Crystal  Symmetry  Case  Method  Remark  Result  experiment
GeO$_{6}$Ti$_{2}$  C2, monoclinic  -  GGA-PBEsol  doubtful  hole effective mass (harmonic mean over directions) 2.696 m_e  -
Si3Ge2C3  Cmm2  +1.5% biaxial strain in the (001) plane, other dimensions held  GGA-PBE  -  E$_{strained}$ − E$_{unstrained}$ 6.193 meV atom⁻¹; direction-averaged in-plane stress σ$_{ip}$ (positive for tension) 4.817 GPa  -
trigonal Se  P3121  -  DFT-LDA  doubtful: it relaxed to a cell whose proportions differ from the given one's by over 8%  average volume per atom 23 Å^3/atom  volume = 27.10 Å³/atom (diffraction)
SnSSe  P63mc  +1.5% biaxial strain in the (0001) plane  PBE+D3(BJ)  -  frequency of the lowest Γ-point optical mode (negative values denote imaginary frequencies) 24.45 cm^-1  -
cesium selenide  -  nanosheet  r²SCAN  -  calculated smallest direct gap 2.089 eV  -
L10 IrV  P4/mmm, tetragonal  ε$_{biax}$ = +0.75% in the (001) plane  WC  -  DOS within ~0.2 eV of E$_{F}$ 1.079 states/eV per atom; Fermi velocity averaged over the Fermi surface 4.406 10⁵ m/s  -
CdPbSSe  R3m, rhombohedral  uniaxial strain ε = +2% along [0001]  MACE-MPA-0 (machine-learned potential)  -  E$_{strained}$ − E$_{unstrained}$ 1.587 meV atom⁻¹; uniaxial stress σ (positive in tension) 1.033 GPa  -
ErZnPb  F-43m  -  GGA-PBEsol  not the ground state  DOS within ~0.2 eV of E$_{F}$ 2.340 states/eV per atom; Fermi velocity averaged over the Fermi surface 0.804 10⁵ m/s; spin polarization around the Fermi energy -89.37 %; maximum site-projected spin moment 2.344 μB  -